According to DFT-PBEsol, Y4InN5 (space group R-3m) has a calculated smallest direct gap of 1.103 eV.
At the DFT-HSE06 level, CdZnGe4O10 (space group Amm2) ((001) biaxial strain, ε = -2.4%) shows a calculated smallest direct gap of 3.236 eV.
At the PBE0 level, In2AlPAs2 (space group I-4m2) shows a calculated smallest direct gap of 1.743 eV.
At the GW (G₀W₀@PBEsol) level, InGaAl2Se6 (space group R3) shows a calculated smallest direct gap of 0.998 eV.
At the GFN1-xTB (tight binding) level, 4H-SiC (space group P6_3mc) ((0001) biaxial strain, ε = -2.4%) shows a calculated smallest direct gap of 3.042 eV. Experiment gives unstrained SiC (cubic, F-43m) a smallest direct gap of 6.0 eV (300 K).
At the DFT-PBEsol level, InAlO3 (space group R-3c) (on the lattice of LaAlO3) shows a calculated smallest direct gap of 1.557 eV.
According to HSE06@PBE, beta-Si3N4 (space group P63/m) (+6.75% shear strain between [0001] and [11-20]) has a calculated smallest direct gap of 5.980 eV. In experiments on unstrained Si3N4 (cubic spinel, Fd-3m), the band gap is 4.8 eV (powder, soft X-ray absorption and emission spectroscopy).
At the DFT-HSE06 level, BaBF4I (space group F-43m) (on the lattice of SrBF4I) shows a calculated smallest direct gap of 6.368 eV.
According to HSE06@PBE, HfZrSi2O8 (space group I-4m2) (uniaxial strain ∥ [100]: -2.4%) has a calculated smallest direct gap of 7.528 eV.
At the PBE0@PBE level, BaCdSe2 (space group R-3m) (6 GPa) shows a calculated smallest direct gap of 2.913 eV.
According to GW (G₀W₀@PBE), zinc-blende SiGe (under +1.8% shear between [110] and [001]) has a calculated smallest direct gap of 2.416 eV.
At the DFT-PBEsol level, K2La2SiC3O12 (space group Pm) shows a calculated smallest direct gap of 3.347 eV.
At the r2SCAN+rVV10 level, YAlO3 (space group R-3c) (2.5 GPa) shows a calculated smallest direct gap of 5.716 eV.
According to PBE0@PBE, Bi3SbS6 (space group R-3m) has a calculated smallest direct gap of 1.380 eV.
According to GW (G₀W₀@PBE), Na2SnPbI6 (space group P4/mmm) has a calculated smallest direct gap of 0.985 eV.
According to DFT-PBEsol, Zr2HfSiO8 (space group I-4) has a calculated smallest direct gap of 4.130 eV.